Simulation summary

We ran MACE-MPA-0 (machine-learned potential) on monoclinic MnFe$_2$Pd$_3$Ni$_6$ (No. 6) (uniaxially strained by -0.75% along [001]) and found that its cell volume per atom is 12.5 Å3/atom.
We ran PBE on monoclinic In$_3$Ga$_2$AlN$_6$ (No. 8) and found that its cell volume per atom is 13.6 Å3/atom.
We ran PBEsol on Fe3RhN (Pm-3m) (remark: doubtful) and found that its cell volume per atom is 10.9 Å3/atom.
When PdNiB (Pmn21) is calculated with SevenNet-l3i5 (machine-learned potential), the cell volume per atom is 11.4 Å3/atom.
When BaCaF4 (R-3m) is calculated with MACE-MPA-0 (machine-learned potential), the cell volume per atom is 17.4 Å3/atom.
When tetragonal GeSb$_2$Te$_4$ (No. 119) (pressure: 2 GPa) is calculated with PBEsol, the cell volume per atom is 29.5 Å3/atom.
We ran PBEsol on K3BrI2 (P4/mmm) and found that its cell volume per atom is 35.5 Å3/atom.
We ran PBEsol on rhombohedral Hf$_4$TiC$_2$N$_3$ (No. 160) (uniaxially strained by +1.5% along [0001]) and found that its cell volume per atom is 11.4 Å3/atom.
When rock-salt LaS ((001) in-plane biaxial strain of +2%) is calculated with r2SCAN, the cell volume per atom is 26.4 Å3/atom. Experimentally, unstrained LaS (Fm-3m) has a volume of 25.08 Å³/atom (diffraction).
We ran PBE on trigonal ordered HgS$_{0.5}$Se$_{0.5}$ (No. 156) and found that its cell volume per atom is 29.0 Å3/atom.
When hexagonal K$_5$NaSe$_3$ (No. 189) is calculated with PBE, the cell volume per atom is 37.7 Å3/atom.
We ran optB88-vdW on SnMoS3Se (P3m1) and found that its cell volume per atom is 21.7 Å3/atom.